First-principles data

LAK gives the indium gallium aluminum sulfide In2GaAlS6 (P-6m2) (remark: doubtful: it includes the strain energy of another functional's geometry) an energy of formation of -0.9 eV/atom.

PBE predicts that the magnesium cadmium tungsten oxide MgCdW2O6 (Pmn2_1) (remark: doubtful: it includes the strain energy of another functional's geometry) has an energy of formation of -1.7 eV/atom.

PBE gives the manganese platinum arsenide MnPtAs (F-43m) (ferromagnetic order) (remark: doubtful: it includes the strain energy of another functional's geometry) an energy of formation of -0.3 eV/atom.

MACE-MPA-0 (machine-learned potential) gives Ba2SiNbS6 (P-3m1) an energy of formation of -1.2 eV/atom.

PBEsol predicts that Pb2GeSi (C222) has an energy of formation of 0.4 eV/atom.

r²SCAN gives cubic PbTiO3 an energy of formation of -2.6 eV/atom. As measured, PbTiO3 (P4mm) has a formation enthalpy of -1194 kJ/mol (298 K, Kubaschewski's thermochemical tables).

rSCAN predicts that Al2SiO5 (Cmcm) (remark: doubtful: it includes the strain energy of another functional's geometry) has an energy of formation of -3.2 eV/atom. As measured, Al2SiO5 (sillimanite, Pnma) has a formation enthalpy of -2586.1 kJ/mol (298 K, assessed for consistency with phase equilibria).

PBE+D3 gives HgCdSeTe (R3m) an energy of formation of -0.2 eV/atom.

r²SCAN predicts that KSr2AsCl2 (P-6m2) has an energy of formation of -1.9 eV/atom.

r²SCAN gives the manganese indium aluminum boride Mn4InAlB4 (Cmmm) an energy of formation of -0.2 eV/atom.

PET-OMAD-S (machine-learned potential) predicts that CdHg3S2Se2 (P3m1) has an energy of formation of -0.3 eV/atom.

PBE gives the barium zirconium tin oxide BaZrSn2O7 (Imma) an energy of formation of -2.2 eV/atom.

r²SCAN gives ZnGa2 intermetallic (P4/mmm) (remark: doubtful: it includes the strain energy of another functional's geometry) an energy of formation of 0.1 eV/atom.

PBE predicts that CaCuOS (Cmcm) has an energy of formation of -1.4 eV/atom.

PBEsol gives a sheet of Fe2OTe (remark: doubtful: the cells may differ in a second way, such as a distortion that only some of them made, so their differences needn't come from the stated change) an energy of formation of -0.4 eV/atom.

r²SCAN predicts that Mo4S7Se (R3m) (remark: doubtful: it includes the strain energy of another functional's geometry) has an energy of formation of -0.7 eV/atom.

PET-OMat-S (machine-learned potential) predicts that SnGeSe4 (P-3m1) (remark: doubtful: it includes the strain energy of another functional's geometry) has an energy of formation of -0.2 eV/atom.

rev-vdW-DF2 gives GeC (P6_3/mmc) an energy of formation of 1.3 eV/atom.

revTPSS predicts that In2AlSb3 (Cc) (remark: doubtful: it includes the strain energy of another functional's geometry) has an energy of formation of -0.1 eV/atom.

r²SCAN predicts that the lead aluminum tin oxide PbAl2SnO6 (R32) has an energy of formation of -2.2 eV/atom.

r²SCAN+D4 predicts that spinel Si3N4 has an energy of formation of -1.2 eV/atom. In the lab, Si3N4 (Fd-3m) shows a formation enthalpy of -776 kJ/mol, or -1.149 eV/atom (powder, oxide melt drop solution calorimetry).

PBE gives the strontium lead titanium oxide SrPbTi2O6 (I-42m) an energy of formation of -2.7 eV/atom.

SevenNet-l3i5 (machine-learned potential) predicts that the gallium yttrium nitride GaYN2 (Pmc2_1) has an energy of formation of -0.9 eV/atom.

AM05 gives SnGe2 (P-6m2) an energy of formation of 0.1 eV/atom.

r²SCAN predicts that the hafnium niobium tungsten silicide HfNbW2Si4 (Pmm2) has an energy of formation of -0.2 eV/atom.

PBEsol predicts that the hafnium zirconium molybdenum nitride HfZr3Mo2N6 (P-3m1) has an energy of formation of -1.2 eV/atom.

PBE predicts that LiV2O4 (Fd-3m) (started as Fd-3m) has an energy of formation of -2.3 eV/atom.

PBE+D3(BJ) predicts that MoReS3Se (P3m1) has an energy of formation of -0.6 eV/atom.

SevenNet-0 (machine-learned potential) gives BaMnAu2 intermetallic (P4/mmm) an energy of formation of -0.2 eV/atom.

r²SCAN+D4 gives GaAlSb2 (Pmn21) an energy of formation of -0.2 eV/atom.

PBEsol predicts that RhGe (Pm-3m) (remark: doubtful: it includes the strain energy of another functional's geometry) has an energy of formation of -0.3 eV/atom. Experiment gives RhGe (Pnma) a formation enthalpy of -110 kJ/mol (by direct synthesis calorimetry).

r²SCAN+rVV10 predicts that cubic GeS (Fm-3m) has an energy of formation of -0.2 eV/atom. When GeS (Pnma) is measured, the formation enthalpy is -69 kJ/mol, or -0.358 eV/atom (298 K).